DFT results

monoclinic In3B4P7 (Cm) (under 2 GPa) was studied in r2SCANh (remark: doubtful), where its calculated smallest direct gap equals 0.835 eV.
rhombohedral NbTaLi2O6 (R-3) (uniaxially strained by -1% along [1-100]) was studied in PBEsol, where its lattice constant a equals 5.129 Å, its lattice constant c equals 13.77 Å, its density equals 6.060 g/cm³, its mean distance to the nearest neighbour equals 1.975 Å, its shortest distance from Ta to its first shell of neighbours equals 1.981 Å and its longest distance from Ta to its first shell of neighbours equals 1.985 Å.
tetragonal Mn2Mg2N (P4/mmm) was studied in PET-OMat-S (machine-learned potential) (remark: not the ground state), where its elastic constant C44 equals 61.90 GPa, its Poisson's ratio (Hill average) equals 0.206, its longitudinal speed of sound in a polycrystal equals 5.628 km/s, its transverse speed of sound in a polycrystal equals 3.424 km/s and its elastic Debye temperature equals 465.3 K.
In experiments on unstrained Pt7Li (Fm-3m), the volume is 14.41 Å³/atom (diffraction). Within PET-OMat-S (machine-learned potential), cubic Pt7Li (Fm-3m) (uniaxially strained by +0.8% along [110]) is found to have a volume of 15.1 Å³/atom.